DFT results

According to r2SCAN+D3(BJ)-ATM, La2Y2Ge2O (I4/mmm, no. 139) has an energy of formation of -1.61 eV/atom. At the SevenNet-l3i5 (machine-learned potential) level, a neutral molybdenum-on-tellurium antisite defect in ordered MoS1.5Te0.5 (Pmc21, no. 26) (24-site supercell, all Δμ = 0 relative to the elemental phases) (remark: doubtful: it includes the strain energy of another functional's geometry) shows a defect formation energy of 3.22 eV. According to optB88-vdW, a neutral tellurium-on-cadmium antisite defect (site 2 of 3) in Cd5ZnSe5Te (P3, no. 143) (36-site supercell, all Δμ = 0 relative to the elemental phases) (remark: doubtful: it includes the strain energy of another functional's geometry) has a defect formation energy of 2.93 eV. According to HISS, a substitutional antimony impurity at the sulfur site in 1T-NbS2 (P-3m1, no. 164) (1 in every 18 substituted) has a density of states within about 0.4 eV of the Fermi level of 0.353 states/eV per atom. In the lab, bulk InSbSe3 (Pnma) shows a band gap of 0.92 eV (optical measurement). According to HLE17, the (100) surface plane of InSbSe3 (Pnma, no. 62) (10.1 Å slab) has a computed band gap of 1.05 eV. According to SevenNet-0 (machine-learned potential), Ta2Mo3Fe (R-3m, no. 166) has a volume of 16.0 Å³/atom. According to DFT-LDA, the (110) surface plane of Ti8ZnSb2 (C2/m, no. 12) (7.8 Å slab) has a density of states within about 0.2 eV of the Fermi level of 1.424 states/eV per atom. According to MS1, a substitutional antimony impurity at the zinc site (site 2 of 2) in ZnAs2 (P21/c, no. 14) (1 in every 8 substituted) (remark: doubtful: it includes the strain energy of another functional's geometry) has a substitution energy of 1.96 eV. According to hybrid DFT (HSE06), TiV3In2C2 (P3m1, no. 156) has a density of states within about 0.4 eV of the Fermi level of 0.412 states/eV per atom. According to PBEsol+DMFT, the (001) surface plane of LaRhSi (P213, no. 198) (6.3 Å slab) has a largest lasting moment of a d shell in the paramagnet of 0.050 μB, a largest instantaneous moment of a d shell of 1.157 μB and a mass enhancement of the quasiparticles of 1.034. At the hybrid DFT (HSE06) level, a substitutional gold impurity at the niobium site in beta-W-type Nb3In (1 in every 24 substituted) shows a substitution energy of -0.72 eV. According to SG4, the (100) surface plane of Sc2Zn2Al (P4/mbm, no. 127) (13.4 Å slab) (remark: doubtful: it includes the strain energy of another functional's geometry) has a surface energy of 1.62 J/m2. At the DFT (PBEsol) level, Ba3AsPO2Se6 (P3m1, no. 156) shows a highest zone-centre vibration of the computed cell of 1025 cm⁻¹. At the SG4 level, ordered TiAuAl0.25In0.75 (Imm2, no. 44) shows a computed band gap of 0.00 eV. At the r2SCAN+D3(BJ) level, HfTiSe3Te (P21/m) shows a lattice constant a of 6.426 Å, a lattice constant b of 3.696 Å and a lattice constant c of 12.60 Å. According to DFT (r2SCAN), the (10-10) surface of ThIrAl (P-62m) (6.2 Å film) has a density of states within about 0.2 eV of the Fermi level of 0.652 states/eV per atom.